First-principles data

Within PBE, FeNi (P3m1) (on the lattice of RuNi) is found to have a direction-averaged ρλ of 8.442 10⁻¹⁶ Ω m², a bulk resistivity × MFP, basal plane of 7.012 10⁻¹⁶ Ω m² and a ρ × λ parallel to the c axis of 14.26 10⁻¹⁶ Ω m².
Within PBEsol, InLiPt2 (No. 123) is found to have a direction-averaged ρλ of 10.26 10⁻¹⁶ Ω m², a bulk resistivity × MFP, basal plane of 11.35 10⁻¹⁶ Ω m², a ρ × λ parallel to the c axis of 8.605 10⁻¹⁶ Ω m², a Poisson's ratio (Voigt–Reuss–Hill average) of 0.317, a longitudinal sound velocity vl (polycrystalline) of 4.131 km s⁻¹ and a polycrystalline transverse sound velocity of 2.141 km s⁻¹.
Within PBE, Co2LaAs2 (No. 139) is found to have a direction-averaged ρλ of 14.19 10⁻¹⁶ Ω m², a bulk resistivity × MFP, basal plane of 17.06 10⁻¹⁶ Ω m² and a ρ × λ parallel to the c axis of 10.62 10⁻¹⁶ Ω m².
Within PBE, AlCo2Mo (No. 123) is found to have a direction-averaged ρλ of 13.16 10⁻¹⁶ Ω m², a bulk resistivity × MFP, basal plane of 12.55 10⁻¹⁶ Ω m², a ρ × λ parallel to the c axis of 14.58 10⁻¹⁶ Ω m², a Poisson's ratio (Voigt–Reuss–Hill average) of 0.251, a longitudinal sound velocity vl (polycrystalline) of 6.907 km s⁻¹ and a polycrystalline transverse sound velocity of 3.985 km s⁻¹.
NiAs-type NiS (in the NiAs lattice) was studied in PBE, where its direction-averaged ρλ equals 8.338 10⁻¹⁶ Ω m², its bulk resistivity × MFP, basal plane equals 10.90 10⁻¹⁶ Ω m² and its ρ × λ parallel to the c axis equals 5.671 10⁻¹⁶ Ω m².
Within PBEsol, MoNi (No. 123) is found to have a direction-averaged ρλ of 5.304 10⁻¹⁶ Ω m², a bulk resistivity × MFP, basal plane of 4.705 10⁻¹⁶ Ω m², a ρ × λ parallel to the c axis of 7.117 10⁻¹⁶ Ω m², a Poisson's ratio (Voigt–Reuss–Hill average) of 0.329, a longitudinal sound velocity vl (polycrystalline) of 6.269 km s⁻¹ and a polycrystalline transverse sound velocity of 3.163 km s⁻¹.
Within PBEsol, IrCo3 (R-3m) is found to have a direction-averaged ρλ of 5.243 10⁻¹⁶ Ω m², a bulk resistivity × MFP, basal plane of 4.889 10⁻¹⁶ Ω m² and a ρ × λ parallel to the c axis of 6.131 10⁻¹⁶ Ω m².
NbTaN (No. 156) (in the TaNbC lattice) was studied in PBE (remark: doubtful), where its direction-averaged ρλ equals 10.10 10⁻¹⁶ Ω m² and its ρ × λ parallel to the c axis equals 8.456 10⁻¹⁶ Ω m².
TiHfCN (No. 123) was studied in PBEsol, where its direction-averaged ρλ equals 10.20 10⁻¹⁶ Ω m², its bulk resistivity × MFP, basal plane equals 10.51 10⁻¹⁶ Ω m², its ρ × λ parallel to the c axis equals 9.634 10⁻¹⁶ Ω m², its Poisson's ratio (Voigt–Reuss–Hill average) equals 0.206, its longitudinal sound velocity vl (polycrystalline) equals 7.487 km s⁻¹ and its polycrystalline transverse sound velocity equals 4.557 km s⁻¹. Experiment gives TiHfCN (alloy, Fm-3m) a Poisson's ratio of 0.21 (sound velocity).
ThCr2Si2-type Co2LaP2 (No. 139) was studied in PBE, where its direction-averaged ρλ equals 13.60 10⁻¹⁶ Ω m², its bulk resistivity × MFP, basal plane equals 13.62 10⁻¹⁶ Ω m² and its ρ × λ parallel to the c axis equals 13.55 10⁻¹⁶ Ω m².
Ga2Ti (No. 191) was studied in PBE, where its direction-averaged ρλ equals 12.22 10⁻¹⁶ Ω m², its bulk resistivity × MFP, basal plane equals 14.22 10⁻¹⁶ Ω m² and its ρ × λ parallel to the c axis equals 9.534 10⁻¹⁶ Ω m².
TaSiC2 (No. 156) was studied in PBEsol, where its direction-averaged ρλ equals 13.46 10⁻¹⁶ Ω m², its bulk resistivity × MFP, basal plane equals 14.59 10⁻¹⁶ Ω m², its ρ × λ parallel to the c axis equals 11.65 10⁻¹⁶ Ω m², its Poisson's ratio (Voigt–Reuss–Hill average) equals 0.292, its longitudinal sound velocity vl (polycrystalline) equals 6.560 km s⁻¹ and its polycrystalline transverse sound velocity equals 3.553 km s⁻¹.
Within PBEsol, TiCuAl2 (P4/mmm) (on the lattice of CoCuAl2) is found to have a direction-averaged ρλ of 10.37 10⁻¹⁶ Ω m², a bulk resistivity × MFP, basal plane of 13.40 10⁻¹⁶ Ω m², a ρ × λ parallel to the c axis of 7.147 10⁻¹⁶ Ω m², a Poisson's ratio (Voigt–Reuss–Hill average) of 0.327, a longitudinal sound velocity vl (polycrystalline) of 7.869 km s⁻¹ and a polycrystalline transverse sound velocity of 3.989 km s⁻¹.
VNiPd (No. 129) was studied in PBEsol, where its direction-averaged ρλ equals 12.43 10⁻¹⁶ Ω m², its bulk resistivity × MFP, basal plane equals 11.28 10⁻¹⁶ Ω m² and its ρ × λ parallel to the c axis equals 15.62 10⁻¹⁶ Ω m².
Al3NiRhCo (No. 156) (in the IrRhNiAl3 lattice) was studied in PBEsol, where its direction-averaged ρλ equals 10.16 10⁻¹⁶ Ω m², its bulk resistivity × MFP, basal plane equals 10.05 10⁻¹⁶ Ω m² and its ρ × λ parallel to the c axis equals 10.40 10⁻¹⁶ Ω m².
WRu2Co (P4/mmm) was studied in PBEsol, where its direction-averaged ρλ equals 7.210 10⁻¹⁶ Ω m², its bulk resistivity × MFP, basal plane equals 6.867 10⁻¹⁶ Ω m², its ρ × λ parallel to the c axis equals 8.010 10⁻¹⁶ Ω m², its Poisson's ratio (Voigt–Reuss–Hill average) equals 0.275, its longitudinal sound velocity vl (polycrystalline) equals 6.296 km s⁻¹ and its polycrystalline transverse sound velocity equals 3.506 km s⁻¹.